Crystal, Space group, Case, Functional, Remark, Result, experiment
TiTaCo6, "P4/mmm, no. 123", biaxially strained by +4.5% in the (100) plane, TPSS, -, density of states within about 0.2 eV of the Fermi level 0.919 states/eV per atom; spin polarisation near the Fermi level -83.12 %; largest spin moment on one atom 1.260 μB, -
TiSeS, "P-3m1, no. 164", under uniaxial strain of -0.8% in the [11-20] direction, GFN1-xTB (tight binding), doubtful: it relaxed to a cell whose proportions differ from the given one's by over 8%, "density of states within about 0.2 eV of the Fermi level 0.595 states/eV per atom; energy relative to the unstrained cell 0.166 meV/atom; uniaxial stress, positive in tension -0.691 GPa", -
SnGe9Si6, "P3m1, no. 156", under uniaxial strain of +1% in the [0001] direction, PET-MAD-S 1.6 (machine-learned potential), -, volume 22.6 Å³ per atom, -
Ba2MnVO6, "Pmm2, no. 25", -, r²SCAN, -, density of states within about 0.2 eV of the Fermi level 0.141 states/eV per atom; spin polarisation near the Fermi level 88.90 %; largest spin moment on one atom 3.121 μB, -
Cd2AsI, "P3m1, no. 156", -, PBE, -, elastic constant C44 1.99 GPa, -
GeTa2C2Sn, "P3m1, no. 156", -, PBEsol, -, density of states within about 0.2 eV of the Fermi level 0.524 states/eV per atom, -
Sc2InN3, "Immm, no. 71", -, PBE, -, calculated band gap 1.16 eV, -
Ta5N6, P63/mcm, +4.5% biaxial strain in the (10-10) plane, PBEsol, -, lattice constant c 10.82 Å; density 12.87 g/cm³; mean distance to the nearest neighbour 2.158 Å; shortest distance from N to its first shell of neighbours 2.140 Å; longest distance from N to its first shell of neighbours 2.273 Å; strain normal to the (10-10) plane -2.536 %, "unstrained Ta5N6 (hexagonal, P63/mcm): a = 5.16, c = 10.27 Å (X-ray and neutron diffraction)"
Sr4AgCuO8, C2/m, -, vdW-DF-C09, doubtful: it includes the strain energy of another functional's geometry, formation energy -2.04 eV per atom, -
Ir2Pt2GeSi3, "Pm, no. 6", -, LAK, -, density of states within about 0.2 eV of the Fermi level 0.124 states/eV per atom, -
Fe3Co, "Cmmm, no. 65", under uniaxial strain of +3% in the [010] direction, LDA, -, magnetic moment 2.31 μB per atom, "unstrained Fe0.75Co0.25 (alloy, Im-3m): saturation moment per atom 2.45 μB (magnetization)"
MoVS4, "P-3m1, no. 164", under uniaxial strain of -1% in the [1-100] direction, LDA, -, calculated band gap 0.00 eV, -